Compound	Space group	System	Functional	Remark	Result	measured
CdHg<sub>2</sub>Zn<sub>2</sub>Te<sub>5</sub>	R3m, #160	-	PBEsol	-	min. optical phonon freq. at Γ (imag. as negative) 18.32 cm-1	-
HfSn<sub>2</sub>PtS<sub>8</sub>	P3m1, #156	+3.6% biaxial strain parallel to (0001), zero out-of-plane strain	vdW-DF-C09	-	calculated lowest direct band-gap energy E<sub>dir</sub> 1.345 eV	-
PbZn<sub>3</sub>SSe<sub>3</sub>	Pmm2, #25	+1% strain applied along the [010] axis	r2SCAN	doubtful	direction-averaged hole mass m<sub>h</sub> (harmonic mean) 0.482 mₑ	-
Tl2GeClBr3	Immm	-	rSCAN	-	ΔE<sub>f</sub> -0.93 eV/atom	-
ilmenite-type CdSnO<sub>3</sub>	-	+1.2% strain applied along the [1-100] axis	r2SCAN	-	electron band mass 0.20 mₑ	-
AlB2-type ZrB<sub>2</sub>	-	-2% strain applied along the [0001] axis	r2SCAN	-	cell parameter a 3.180 angstrom; c-axis lattice parameter 3.481 angstrom; D<sub>calc</sub> 6.148 g/cc; mean nearest-neighbour distance 2.067 angstrom; shortest Zr–X distance (X in the first shell) 2.530 angstrom; distance from zirconium to the furthest atom in its first coordination sphere 2.530 angstrom	unstrained ZrB2 (AlB2 type, P6/mmm): density 6.09 g/cm³ (X-ray density); unstrained ZrB2 (C32 (AlB2 type), P6/mmm): a = 3.169, c = 3.531 Å
Ba<sub>2</sub>Sc<sub>2</sub>P<sub>2</sub>O	I4/mmm, #139	-	SCAN	doubtful: it includes the strain energy of another functional's geometry	ΔE<sub>f</sub> -1.91 eV/atom	-
CoCu7	Fm-3m	-	r2SCAN	not the ground state; doubtful	incompressibility 161 GPa	-
Cs<sub>2</sub>NaNF<sub>6</sub>	Fm-3m, #225	-	WC	-	atomic volume 15.5 Å³/atom	-
InSe	C2/m, #12	(100) in-plane biaxial strain of -0.5%	PET-MAD-S 1.6+D3(BJ) (machine-learned potential)	doubtful: it relaxed to a cell whose proportions differ from the given one's by over 8%	atomic volume 26.7 Å³/atom	-
HfNiGa	P-62m, #189	-	r2SCAN	-	atomic volume 15.1 Å³/atom	-
SiP<sub>2</sub>O<sub>6</sub>F<sub>2</sub>	P-3, #147	(0001) in-plane biaxial strain of -0.75%	HSE06+D3	-	calculated electronic band gap 8.61 eV	-
ZnGaNO	Pca21	-	AM05	-	strong-absorption edge at α = 10 × 10⁴ cm⁻¹ 3.158 eV; real part of the complex refractive index at 589 nm 2.299; real part of the complex refractive index at 193 nm 2.306; optical extinction coefficient at a wavelength of 193 nm 0.969	-
Zn5CdS2Se4	P1	-	revM11	-	calculated electronic band gap 7.08 eV	-
Ni2FeGaN	P4/mmm	-	r2SCAN	-	D<sub>calc</sub> 7.994 g/cc; mean nearest-neighbour distance 2.037 angstrom; cell parameter a 3.759 angstrom; c-axis lattice parameter 3.777 angstrom; average of the 2 shortest interatomic distances from the Ni site 1.880 angstrom	-
LiNi<sub>5</sub>	R32, #155	-	r2SCAN	-	D<sub>calc</sub> 7.889 g/cc; mean nearest-neighbour distance 2.435 angstrom; cell parameter a 4.274 angstrom; c-axis lattice parameter 11.99 angstrom; shortest interatomic distance involving Ni 2.430 angstrom	-
Ba<sub>3</sub>Al<sub>2</sub>In<sub>4</sub>	C2/m, #12	at 1.5 GPa	r2SCAN	-	distance from aluminum to the furthest atom in its first coordination sphere 3.076 angstrom; change in cell volume -3.928 %	-
BaLuP<sub>2</sub>O<sub>8</sub>	P-3m1, #164	(0001) in-plane biaxial strain of +2%	BEEF-vdW	-	atomic volume 16.7 Å³/atom	-
Cd<sub>3</sub>Dy	I4/mmm, #139	+2.4% strain applied along the [110] axis	PBEsol	-	cell parameter a 5.057 angstrom; c-axis lattice parameter 6.975 angstrom; D<sub>calc</sub> 9.310 g/cc; mean nearest-neighbour distance 3.071 angstrom; shortest Dy–X distance (X in the first shell) 3.071 angstrom; distance from dysprosium to the furthest atom in its first coordination sphere 3.071 angstrom	-
Ba<sub>2</sub>SrSn<sub>3</sub>O<sub>9</sub>	Cmmm, #65	-	SevenNet-l3i5 (machine-learned potential)	-	shear modulus (VRH average) 87.49 GPa; VRH Young's modulus 217.2 GPa; isotropic Poisson ratio (VRH) 0.241; speed of sound (longitudinal, polycrystalline) 6.226 km s⁻¹; transverse wave speed c<sub>T</sub> in a polycrystalline solid 3.635 km s⁻¹; Θ<sub>D</sub> (elastic) 493.1 K	-
Mn2Co3Pt4Ni3	P2/m	+4.5% biaxial strain in the (001) plane	PBEsol	-	distance from nickel to the furthest atom in its first coordination sphere 2.856 angstrom; lattice strain perpendicular to the (001) planes -6.569 %	-
Co	I4/mmm	-	PBEsol	-	atomic volume 10.7 Å³/atom	Co (Fm-3m): volume 11.13 Å³/atom (diffraction)
Np<sub>2</sub>S<sub>5</sub>	P4<sub>2</sub>/nmc, #137	-	HISS	-	calculated electronic band gap 0.00 eV	-
TeO<sub>2</sub>	P4<sub>2</sub>/mbc, #135	-	Hartree-Fock	-	calculated electronic band gap 12.29 eV	TeO2 (α, P41212): optical gap 3.75 eV
Fe<sub>8</sub>Co<sub>4</sub>SnGe<sub>3</sub>	P-43m, #215	-	PBEsol	-	atomic volume 11.6 Å³/atom	-
WOs2Ni	P4/mmm	-	r2SCAN	-	incompressibility 340 GPa	-
rhombohedral P	-	+1% strain applied along the [1-100] axis	rev-vdW-DF2	-	atomic volume 16.2 Å³/atom	unstrained P (Cmce): volume 19.03 Å³/atom (293 K, diffraction)
In<sub>2</sub>Sc<sub>3</sub>AlN<sub>6</sub>	Pm, #6	-	PBEsol	-	transverse wave speed c<sub>T</sub> in a polycrystalline solid 4.623 km s⁻¹; Θ<sub>D</sub> (elastic) 682.4 K	-
NaLiZnS2	P3m1	-0.75% biaxial strain in the (0001) plane	TASK	-	direction-averaged hole mass m<sub>h</sub> (harmonic mean) 0.959 mₑ	-
MgRhZn<sub>2</sub>O<sub>6</sub>	R3, #146	at 5 GPa	r2SCAN	-	atomic volume 10.0 Å³/atom	-
V3HgN2	P63/mmc	-	r2SCAN	-	atomic volume 11.5 Å³/atom	-
KBaSb	P-62m, #189	-	AM05	-	Θ<sub>D</sub> (elastic) 174.8 K	-